Simulation summary

Task: estimate the DFT-LDA result for NaBa₃Ta₂O₉ in P3̄m1.
Answer: calculated band gap 0.00 eV

Q: What does r²SCAN give for HgZnSSe in P2/m?
A: The density is 7.779 g/cm³, the mean distance to the nearest neighbour is 2.679 Å, the lattice constant a is 6.634 Å, the lattice constant b is 3.860 Å, the lattice constant c is 6.641 Å and the β of the conventional cell is 108.8 °.

Q: What does r²SCAN give for Ti₃V₂N₄ in C2/m (at 4 gigapascals)?
A: The elastic Debye temperature is 842.3 K.

Task: estimate the PET-OMat-S (machine-learned potential) result for Ba₂Pt₂Pd₂Sb₃ in I4̄m2.
Answer: shear modulus (Hill average) 23.87 GPa, Young's modulus (Hill average) 64.60 GPa, elastic constant C11 102.0 GPa, elastic constant C12 44.78 GPa, elastic constant C13 65.21 GPa and elastic constant C33 113.3 GPa

Q: What does SevenNet-0+D3(BJ) (machine-learned potential) give for InAl₂P₃ in Imm2?
A: The shear modulus (Hill average) is 31.55 GPa, the Young's modulus (Hill average) is 84.31 GPa, the Poisson's ratio (Hill average) is 0.336, the Vickers hardness (empirical estimate) is 4.764 GPa, the longitudinal speed of sound in a polycrystal is 6.205 km/s and the transverse speed of sound in a polycrystal is 3.082 km/s.

Task: estimate the HSE result for wolframite-type InNbO₄.
Answer: volume 12.0 Å³ per atom
Experimentally, it has a volume of 11.96 Å³/atom (diffraction).

Task: estimate the GGA-PBEsol result for Ti₂Cr₂CN₃ in Cmm2.
Answer: net moment 0.00 μB per atom

Task: estimate the HSE06+D3(BJ) result for C₆H₄S₄ in P2₁/c.
Answer: calculated band gap 2.22 eV

Task: estimate the HSE result for CaCo₇O₁₂ in Im3̄ (remark: not the ground state).
Answer: calculated band gap 0.00 eV

Task: estimate the r²SCAN-L result for NaLaNiCuAs₂ in P6̄m2 ((0001)-plane biaxial strain: -0.8%).
Answer: density of states within about 0.4 eV of the Fermi level 0.510 states/eV per atom

Q: What does rigid-ion Morse (force field) give for Ba₂TiSnO₆ in Fm3̄m (-2.25% (001) biaxial strain, out-of-plane dimension fixed)?
A: The energy relative to the unstrained cell is 16.45 meV/atom and the mean in-plane stress, positive in tension is -9.314 GPa.

Q: What does HSEsol give for CaBePH in P3m1?
A: The mean electron mass is 0.52 electron masses.

Q: What does rev-vdW-DF2 give for As₂SSe₂ in C2/m (at 1 gigapascals)?
A: The mean electron mass is 0.13 electron masses.

Q: What does vdW-DF3-opt2 give for PtAg₃Ga₄ in R3?
A: The volume is 16.6 Å³ per atom.

Q: What does GGA-PBEsol give for Ti₄CoNi₃Si₄ in Pm (-4.5% strain along [010], no Poisson relaxation)?
A: The calculated band gap is 0.00 eV.

Q: What does GW (G0W0@r²SCAN) give for orthorhombic SrSnO₃ in Pnma?
A: The calculated band gap is 3.96 eV.
In the lab, SrSnO3 (Pnma) shows a band gap of 4.16 eV.

Task: estimate the r²SCAN result for ordered HgS₀.₅Se₀.₂₅Te₀.₂₅ in I4̄2m.
Answer: calculated band gap 0.00 eV

Task: estimate the r²SCAN result for PtNi₇Ge₄ in P3̄m1.
Answer: density of states within about 0.4 eV of the Fermi level 0.516 states/eV per atom

Task: estimate the GW (G0W0@r²SCAN) result for BeHg₃S₄ in P4̄3m.
Answer: calculated smallest direct gap 1.438 eV

Task: estimate the PET-OMat-S (machine-learned potential) result for NiAuCo₃In in P6̄m2 (remark: without LO-TO splitting).
Answer: top optical phonon 255 cm⁻¹

Task: estimate the TASK result for hexagonal WC.
Answer: density of states within about 0.2 eV of the Fermi level 0.120 states/eV per atom

Task: estimate the r²SCAN result for C6H17PN2O5 in P-1.
Answer: mean electron mass 0.82 electron masses

Q: What does r²SCAN give for MnCo₂Ni in P4/mmm (remark: doubtful: it relaxed to a cell whose proportions differ from the given one's by over 8%)?
A: The density of states within about 0.2 eV of the Fermi level is 0.848 states/eV per atom, the mean Fermi velocity is 3.403 10⁵ m/s, the spin polarisation near the Fermi level is -56.76 %, the elastic constant C11 is 141.8 GPa, the elastic constant C12 is 245.2 GPa and the elastic constant C13 is 135.8 GPa.

Q: What does optB88-vdW give for C10H6Br2AgI4N2 in P-1 (on the lattice of C10H6Br2CuI4N2) (remark: doubtful: a missing or small moment may come from starting with too little spin, or none)?
A: The density of states within about 0.4 eV of the Fermi level is 0.115 states/eV per atom.

Task: estimate the HSE result for MgSnCl₆ in R3̄.
Answer: calculated band gap 3.72 eV

Task: estimate the HSE12 result for RbCuSe in P63/mmc.
Answer: calculated band gap 1.63 eV

Q: What does HSE give for SrAsH in R3m ((0001)-plane biaxial strain: -0.75%)?
A: The mean electron mass is 0.36 electron masses.

Q: What does SevenNet-l3i5 (machine-learned potential) give for UCo₂Ge₂ in I4/mmm ((001)-plane biaxial strain: +2.4%) (remark: without LO-TO splitting)?
A: The top optical phonon is 265 cm⁻¹.

Task: estimate the r²SCAN result for ordered LuSc₃Sb₀.₅As₃.₅ in Imm2.
Answer: longest distance from Sb to its first shell of neighbours 2.908 Å

Task: estimate the PET-OMAD-S (machine-learned potential) result for Mo3GaC2 in P63/mmc (remark: without LO-TO splitting).
Answer: top optical phonon 662 cm⁻¹

Task: estimate the r²SCAN result for BaPbCoGe₂ in I4mm.
Answer: volume 22.5 Å³ per atom

Q: What does SCAN give for ordered Ga₀.₈Al₀.₂As in I4̄ ((001)-plane biaxial strain: +1%)?
A: The mean electron mass is 0.06 electron masses.